Task: estimate the PBEsol result for hexagonal GaSc$_{5}$N$_{6}$ (space group P$\bar{6}$m2).
Answer: lowest optical phonon at the zone centre (negative if imaginary) 126.2 cm⁻¹

Q: What does PET-OMAD-S (machine-learned potential) give for Hg4PbSiP4 (space group Amm2) (remark: doubtful: the cell's symmetry or starting geometry may have kept it from a lower structure)?
A: The formation energy is 0.19 eV/atom.

Q: What does SevenNet-l3i5+D3(BJ) (machine-learned potential) give for cubic Ge$_{3}$As$_{4}$ (space group I$\bar{4}$3d) ((001) biaxial strain, ε = +1.6%)?
A: The volume is 21.8 Å³/atom.

Task: estimate the MS2 result for W2SeTe3 (space group P3m1) (+3.6% biaxial strain in the (0001) plane).
Answer: calculated band gap 0.23 eV

Q: What does r2SCAN give for TaNb2VC2 (space group Cm)?
A: The density of states within about 0.2 eV of the Fermi level is 0.313 states/eV per atom.

Q: What does PBE+D3(BJ) give for orthorhombic TiMoSe$_{4}$ (space group Pmma) (at a pressure of 3 GPa)?
A: The density of states within about 0.4 eV of the Fermi level is 0.598 states/eV per atom.

Q: What does LDA give for Al3BSb4 (space group R3m)?
A: The density of states within about 0.2 eV of the Fermi level is 0.029 states/eV per atom.

Task: estimate the PBEsol result for tetragonal PbBi$_{2}$ZrO$_{6}$ (space group I$\bar{4}$2m).
Answer: formation energy -1.49 eV/atom

When H2NiO2 (P-3m1) is measured, a = 3.126, c = 4.593 Å (deuterated, Ni(OD)2, neutron powder diffraction) and the density is 3.97 g/cm³ (β).
Q: What does r2SCAN+rVV10 give for H2NiO2 (space group P-3m1)?
A: The lattice constant a is 3.113 Å, the lattice constant c is 4.429 Å, the density is 4.140 g/cm³, the mean distance to the nearest neighbour is 1.187 Å, the shortest distance from Ni to its first shell of neighbours is 2.061 Å and the longest distance from Ni to its first shell of neighbours is 2.061 Å.

Task: estimate the PBEsol result for cubic Ag$_{2}$WO$_{4}$ (space group Fd$\bar{3}$m).
Answer: volume 14.2 Å³/atom

Q: What does HSE06@PBE give for rhombohedral KBiO$_{2}$ (space group R$\bar{3}$m)?
A: The calculated band gap is 1.88 eV.

Task: estimate the PBEsol result for a 2D slab of GeBi$_{2}$Te$_{4}$.
Answer: electron affinity 4.23 eV

Q: What does r2SCAN give for L12 Ni3Mn (space group Pm-3m) (remark: doubtful)?
A: The mean Fermi velocity is 4.213 10⁵ m/s.

Task: estimate the vdW-DF-C09 result for 1T-VS$_{2}$ (space group P$\bar{3}$m1) (in the TaS$_{2}$ lattice).
Answer: lowest optical phonon at the zone centre (negative if imaginary) 87.78 cm⁻¹

Task: estimate the PBE result for rhombohedral MnPtO$_{3}$ (space group R3c).
Answer: largest spin moment on one atom 4.251 μB

Q: What does rev-vdW-DF2 give for orthorhombic Mo$_{3}$WS$_{8}$ (space group Imm2) ((010) biaxial strain, ε = -1%)?
A: The energy relative to the unstrained cell is 3.366 meV/atom and the mean in-plane stress, positive in tension is -2.867 GPa.

Task: estimate the MACE-MPA-0 (machine-learned potential) result for Ba2AgSb (space group Fm-3m) (+0.5% biaxial strain in the (110) plane) (remark: without LO-TO splitting).
Answer: highest zone-center phonon 90 cm-1

Task: estimate the r2SCAN result for Heusler LiAg2In (space group Fm-3m) (+2% uniaxial strain along [111]).
Answer: density of states within about 0.2 eV of the Fermi level 0.269 states/eV per atom, mean Fermi velocity 12.80 10⁵ m/s, energy relative to the unstrained cell 2.240 meV/atom and uniaxial stress, positive in tension 2.150 GPa

Task: estimate the PBE+D3(BJ) result for Sb2SSe2 (space group P3m1) (at 3 GPa).
Answer: volume 24.4 Å³/atom

Task: estimate the LDA result for orthorhombic Cd$_{3}$F$_{2}$Br$_{2}$Cl$_{2}$ (space group Fmmm) (under uniaxial strain of -0.5% in the [001] direction).
Answer: volume 26.6 Å³/atom

Q: What does PBEsol give for trigonal Au$_{3}$InSn$_{4}$ (space group P$\bar{3}$m1)?
A: The density of states within about 0.4 eV of the Fermi level is 0.409 states/eV per atom.

Q: What does PBEsol give for tetragonal HfZrGeSiO$_{8}$ (space group I$\bar{4}$)?
A: The bulk modulus is 237 GPa.

Task: estimate the PBE result for rhombohedral GaAlO$_{3}$ (space group R32) (under uniaxial strain of +1.2% in the [0001] direction).
Answer: volume 9.5 Å³/atom

Q: What does r2SCAN give for tetragonal Ge$_{9}$Si (space group I$\bar{4}$m2) ([001]–[110] shear strain: +2.25%)?
A: The energy relative to the unstrained cell is 2.467 meV/atom and the shear stress is 1.555 GPa.

Q: What does PBEsol give for orthorhombic GeBi$_{2}$Se$_{2}$Te$_{2}$ (space group Imm2)?
A: The volume is 30.1 Å³/atom.

In experiments on CaSi (Cmcm), a = 4.59, b = 10.795, c = 3.91 Å (diffraction, on the paper's own axes) and the density is 2.39 g/cm³.
Task: estimate the PBEsol result for CrB-type CaSi.
Answer: lattice constant a 4.477 Å, lattice constant b 10.66 Å, lattice constant c 3.867 Å, density 2.453 g/cm³, mean distance to the nearest neighbour 2.741 Å and shortest distance from Si to its first shell of neighbours 2.431 Å

Q: What does PBEsol give for triclinic Li$_{2}$W$_{2}$O$_{7}$ (space group P$\bar{1}$) ((001) biaxial strain, ε$_{∥}$ = +2%, ε$_{⊥}$ = 0) (remark: doubtful)?
A: The hole mass (harmonic mean over directions) is 5.903 m_e.

Q: What does PBE give for tetragonal Ti$_{2}$BiAlO$_{6}$ (space group P4/mmm)?
A: The calculated band gap is 0.00 eV.

Q: What does PBE+U give for orthorhombic Gd$_{2}$Mo$_{4}$Si$_{5}$ (space group Ibam)?
A: The volume is 16.6 Å³/atom.

Task: estimate the PBE result for MoIrO6 (space group P4/mmm) (at 20 GPa).
Answer: volume 12.6 Å³/atom

Experiment gives PbS (Fm-3m) at ambient pressure a C44 of 23 GPa (300 K). Experiment gives PbS (cubic, Fm-3m) at ambient pressure a shear modulus of 33 GPa (293 K, polycrystal average from single-crystal data). Experiment gives PbS (galena, Fm-3m) at ambient pressure a C11 of 127 GPa (single crystal, 298 K) and a C12 of 29.8 GPa (single crystal, 298 K). Experiment gives PbS (rock salt, Fm-3m) at ambient pressure a Young's modulus of 70.2 GPa (ultrasonic sound velocity) and a Poisson's ratio of 0.28 (ultrasonic sound velocity).
Task: estimate the WC result for galena (PbS) (at a pressure of 4 GPa).
Answer: shear modulus (Hill average) 38.05 GPa, Young's modulus (Hill average) 98.48 GPa, elastic constant C11 198.1 GPa, elastic constant C12 20.49 GPa, elastic constant C44 19.79 GPa and Poisson's ratio (Hill average) 0.294

Task: estimate the MACE-MPA-0+D3(BJ) (machine-learned potential) result for Al4TeSeS2 (space group P3m1).
Answer: lowest optical phonon at the zone centre (negative if imaginary) 28.04 cm⁻¹